At the DFT-r2SCAN level, TaMo$_{3}$ [Cmmm] shows a volume of 16 Å³ per atom.

At the SevenNet-l3i5 (machine-learned potential) level, rock-salt LaTe [Fm$\bar{3}$m] shows a volume of 34 Å³ per atom. Experiment gives LaTe (Fm-3m) a volume of 33.11 Å³/atom (diffraction).

According to DFT (LDA), Al3BN4 [P-43m] has a volume of 9 Å³ per atom.

According to DFT-PBEsol, Nb$_{2}$ZrTiN$_{4}$ [P4mm] has a volume of 11 Å³ per atom.

According to PET-OMAD-S (machine-learned potential), galena (PbS) has a volume of 26 Å³ per atom. Experimentally, it has a volume of 25.91 Å³/atom (150 K, diffraction).

According to SevenNet-0+D3(BJ) (machine-learned potential), Sr$_{2}$NH [R$\bar{3}$m] has a volume of 19 Å³ per atom.

At the DFT-PBEsol level, α-CuGaO$_{2}$ (ε_[0001] = +2.4%, uniaxial) shows a volume of 11 Å³ per atom. Measurements on unstrained CuGaO2 (R-3m) find a volume of 11.32 Å³/atom (diffraction).

According to DFT (LDA), NbP [P$\bar{6}$m2] has a volume of 15 Å³ per atom.